## Fe6GeSi (P4/mmm)
OFR2 results
formation energy from the elements: -0.18 eV atom⁻¹

## magnesite (MgCO3)
r2SCAN+rVV10 results
average volume per atom: 9.2 Å^3/atom
observed: volume = 9.32 Å³/atom (diffraction)

## Na2CrF4 (P21/c)
r2SCAN+U results
shear modulus μ: 24 GPa
Young modulus: 61 GPa

## MgCN2 (01-12) surface (R-3m)
DFT (r2SCAN) results
surface energy: 0.55 J/m²